Simulation summary

Within DFT-PBE, MgHgSe2 (P-4m2) is found to have a volume per atom of 29.3 Å³/atom. orthorhombic La₃Sc (Imm2, #44) (under uniaxial strain of +2.4% in the [010] direction) was studied in DFT-PBEsol, where its volume per atom equals 31.9 Å³/atom. Within CHGNet 0.3.0 (machine-learned potential), tetragonal CaTa₂O₆ (P4₂/mnm, #136) (+1.6% (100) biaxial strain) is found to have a volume per atom of 13.0 Å³/atom. When unstrained CaTa2O6 (Pnma) is measured, the volume is 12.41 Å³/atom (diffraction). monoclinic Sb₄Bi₃Cl₃ (C2/m, #12) was studied in PET-OMat-S (machine-learned potential), where its volume per atom equals 33.7 Å³/atom. orthorhombic CoCuAl₂ (Cmme, #67) (-1.5% (001) biaxial strain) was studied in DFT-PBE, where its volume per atom equals 12.2 Å³/atom. triclinic MnHg₂TeO₆ (P1̄, #2) was studied in PBE+U, where its volume per atom equals 16.5 Å³/atom. orthorhombic CoPdGe₂ (Pmn2₁, #31) (under uniaxial strain of +3% in the [100] direction) was studied in PET-MAD-S 1.6 (machine-learned potential), where its volume per atom equals 14.6 Å³/atom. Within optB88-vdW, SnSiGe2 (Fmm2) (+3% biaxial strain in the (001) plane) is found to have a volume per atom of 28.8 Å³/atom. Within optB88-vdW, cubic AlN (Fm3̄m, #225) is found to have a volume per atom of 8.4 Å³/atom. When AlN (P63mc) is measured, the volume is 10.43 Å³/atom (diffraction). Within PET-OMAD-S (machine-learned potential), GaSn (P63/mmc) is found to have a volume per atom of 23.6 Å³/atom. Within rigid-ion Morse (force field), SrCaZrTiO6 (I-4) (-2% uniaxial strain along [100]) is found to have a volume per atom of 12.6 Å³/atom. Al8As7Sb (Pm) (+1.2% uniaxial strain along [010]) was studied in DFT (r2SCAN), where its volume per atom equals 23.8 Å³/atom. monoclinic ordered CuScS₁.₅Se₀.₅ (C2, #5) (at 1 GPa) was studied in DFT-PBEsol, where its volume per atom equals 20.7 Å³/atom. Within DFT (r2SCAN), AgCuAl2 (R3m) is found to have a volume per atom of 15.1 Å³/atom. CaCd2As2 (P-3m1) was studied in PBEsol+D3(BJ), where its volume per atom equals 22.4 Å³/atom. Experimentally, CaCd2As2 (P-3m1) has a volume of 23.99 Å³/atom (diffraction). monoclinic Hf₅InN₆ (C2/m, #12) was studied in DFT (r2SCAN), where its volume per atom equals 11.7 Å³/atom. monoclinic ordered WSe₀.₇₅Te₁.₂₅ (Pm, #6) was studied in rev-vdW-DF2, where its volume per atom equals 23.6 Å³/atom. monoclinic Pb₂O₃ (P2₁/c, #14) was studied in DFT (r2SCAN), where its volume per atom equals 15.7 Å³/atom. Experiment gives Pb2O3 (P21/c) a volume of 15.28 Å³/atom (diffraction). Within PET-OMat-S (machine-learned potential), cubic MgGdCo₄ (F4̄3m, #216) (remark: not the ground state) is found to have a volume per atom of 14.5 Å³/atom. orthorhombic BiFe₃O₆ (Cmcm, #63) was studied in PBE+U, where its volume per atom equals 13.9 Å³/atom. PbSi3C3Sn (P3m1) (-0.8% biaxial strain in the (0001) plane) was studied in r2SCAN+rVV10, where its volume per atom equals 14.9 Å³/atom. monoclinic In₂GaN₃ (Pm, #6) (under uniaxial strain of -1.2% in the [010] direction) was studied in DFT-PBEsol, where its volume per atom equals 14.0 Å³/atom. rhombohedral Ga₅AlP₂As₄ (R3, #146) (at 6 GPa) was studied in DFT-PBEsol, where its volume per atom equals 20.4 Å³/atom. Within MACE-MPA-0+D3(BJ) (machine-learned potential), rhombohedral ordered In₀.₅Ga₀.₅AlS₃ (R3, #146) is found to have a volume per atom of 18.5 Å³/atom. trigonal ordered MoS₀.₇₅Se₀.₇₅Te₀.₅ (P3m1, #156) (+1.6% (0001) biaxial strain) was studied in PET-OMat-S+D3(BJ) (machine-learned potential), where its volume per atom equals 20.3 Å³/atom. Sn5SSeTe3 (I4mm) (+3% biaxial strain in the (110) plane) was studied in CHGNet 0.3.0 (machine-learned potential), where its volume per atom equals 31.8 Å³/atom. orthorhombic ordered W₀.₂₅Mo₀.₇₅C (Pmm2, #25) (+2.4% (001) biaxial strain) was studied in SevenNet-0 (machine-learned potential), where its volume per atom equals 10.7 Å³/atom. Within SevenNet-l3i5+D3(BJ) (machine-learned potential), trigonal Te (P3121) is found to have a volume per atom of 32.2 Å³/atom. When it is measured, the volume is 33.99 Å³/atom (diffraction). Within SCAN, tetragonal PbAl₂ZrO₆ (P4/mmm, #123) is found to have a volume per atom of 10.1 Å³/atom. Within CHGNet 0.3.0 (machine-learned potential), monoclinic ordered La₄N₂S₁.₅Se₁.₅ (Pm, #6) (-1.5% (001) biaxial strain) is found to have a volume per atom of 25.5 Å³/atom. β-GaS (P63/mmc) was studied in DFT (LDA), where its volume per atom equals 20.7 Å³/atom. Experiment gives it a volume of 21.57 Å³/atom (diffraction). HfSnS3Se (Cm) (-1% biaxial strain in the (001) plane) was studied in PBE+D3(BJ), where its volume per atom equals 22.7 Å³/atom.